Calculated properties

Task: estimate the HSE06 result for KAsH4 [C2] (on the lattice of RbAsH4).
Answer: theoretical band-gap energy 2.61 eV

Q: What does PBEsol give for rhombohedral CuTeAsSe [R3m] (remark: doubtful: the gap is so narrow that the bands may be inverted)?
A: The average electron effective mass is 0.32 m_e.

Q: What does MACE-MPA-0 (machine-learned potential) give for hexagonal TmZnIn [P6<sub>3</sub>/mmc]?
A: The VRH shear modulus G is 41.36 GPa, the Young's modulus E in the Hill approximation is 99.64 GPa, the elastic modulus C<sub>11</sub> is 123.5 GPa, the elastic modulus C<sub>12</sub> is 33.15 GPa, the elastic modulus C<sub>13</sub> is 31.75 GPa and the elastic modulus C<sub>33</sub> is 77.56 GPa.

Task: estimate the HSE06+BSE result for FrLiHgSe2 [I-4m2].
Answer: median ħω of optical transitions 4.906 eV

Experimentally, C6H7NO3 (P21/m) at ambient pressure has a volume of 9.54 Å³/atom (200 K, diffraction).
Task: estimate the rVV10 result for monoclinic C<sub>6</sub>H<sub>7</sub>NO<sub>3</sub> [P2<sub>1</sub>/m] (at 3 gigapascals).
Answer: cell volume per atom 8.0 Å3/atom

Task: estimate the PET-MAD-S 1.6 (machine-learned potential) result for hexagonal AsSeF [P6<sub>3</sub>mc].
Answer: ΔE<sub>f</sub> -0.90 eV per atom

In the lab, unstrained MgB4 (Pnma) shows a volume of 9.04 Å³/atom (diffraction).
Q: What does r2SCAN give for MgB4 [Pnma] (+1.2% biaxial strain in the (001) plane)?
A: The cell volume per atom is 9.0 Å3/atom.

Task: estimate the r2SCAN result for Li8Hg [I4/mmm].
Answer: ρ 2.551 g/cc, cell length a 8.784 Å, lattice parameter c 4.321 Å and avg. NN distance at the Hg site (12 neighbors) 2.900 Å

Q: What does optB88-vdW give for hexagonal Hf<sub>5</sub>Ga<sub>4</sub> [P6<sub>3</sub>/mcm]?
A: The mean density of states in a window of roughly ±0.4 eV centred on E<sub>F</sub> is 0.855 states/eV per atom.

Task: estimate the LDA result for monoclinic Cs<sub>4</sub>HClBr<sub>2</sub> [P2/m].
Answer: ΔE<sub>f</sub> -1.62 eV per atom

Q: What does HISS give for AgZnBi [C2/m] (+2.4% biaxial strain in the (010) plane, other dimensions held)?
A: The theoretical band-gap energy is 0.00 eV.

Task: estimate the HSE06 result for rhombohedral KYIn<sub>2</sub>Cl<sub>6</sub> [R3] ([1-100]–[0001] shear strain: +1.5%) (remark: doubtful).
Answer: average electron effective mass 0.89 m_e

Q: What does r2SCAN give for tetragonal NiTa<sub>3</sub>Nb<sub>2</sub>Ru<sub>6</sub> [P4mm]?
A: The ΔE<sub>f</sub> is -0.28 eV per atom.

Q: What does PBE0 give for rhombohedral B<sub>5</sub>AlN<sub>4</sub>P<sub>2</sub> [R3] (under biaxial strain of +0.5% in the (0001) plane)?
A: The theoretical direct band gap is 4.252 eV.

Task: estimate the PBEsol result for 2H-silver aluminium oxide.
Answer: median ħω of optical transitions 4.807 eV

Q: What does PBEsol give for tetragonal K<sub>2</sub>TcFCl<sub>5</sub> [I4mm]?
A: The wavenumber of the lowest-lying optical phonon at the Brillouin zone centre (negative if imaginary) is -34.86 cm-1.

Q: What does WC give for Ba4WSnO8 [P4/mmm] (remark: doubtful: it includes the strain energy of another functional's geometry)?
A: The ΔE<sub>f</sub> is -2.46 eV per atom.

Task: estimate the r2SCAN result for B1 cadmium monoxide (uniaxial strain ε = +1.5% along [001]).
Answer: wavenumber of the lowest-lying optical phonon at the Brillouin zone centre (negative if imaginary) 227.7 cm-1

Task: estimate the r2SCAN result for orthorhombic YMnFeSi<sub>2</sub> [F222] (at 6 gigapascals).
Answer: mean density of states in a window of roughly ±0.4 eV centred on E<sub>F</sub> 0.504 states/eV per atom, spin polarization near the Fermi level -29.24 % and max. atomic spin moment m<sub>s</sub> 2.409 μB

Measurements on CuAlS2 (I-42d) find a volume of 18.38 Å³/atom (diffraction).
Q: What does HSE06 give for rhombohedral copper aluminium disulphide [R-3m]?
A: The cell volume per atom is 18.6 Å3/atom.

Q: What does r2SCAN give for rhombohedral TiSi<sub>4</sub>C<sub>5</sub> [R3m] (uniaxial strain ε = +2% along [1-100])?
A: The cell volume per atom is 11.0 Å3/atom.

Task: estimate the PET-OMat-S (machine-learned potential) result for trigonal CoNiW<sub>2</sub>P<sub>4</sub> [P-3m1].
Answer: cell volume per atom 13.4 Å3/atom

Q: What does LDA give for monoclinic PbSnCuSe<sub>3</sub> [P2<sub>1</sub>/m] (in the BaSnCuSe<sub>3</sub> lattice)?
A: The mean density of states in a window of roughly ±0.4 eV centred on E<sub>F</sub> is 0.443 states/eV per atom.

Task: estimate the PBEsol result for orthorhombic Fe<sub>5</sub>PtPdNi [Amm2].
Answer: mean density of states in a window of roughly ±0.2 eV centred on E<sub>F</sub> 0.902 states/eV per atom, spin polarization near the Fermi level -48.52 % and max. atomic spin moment m<sub>s</sub> 2.667 μB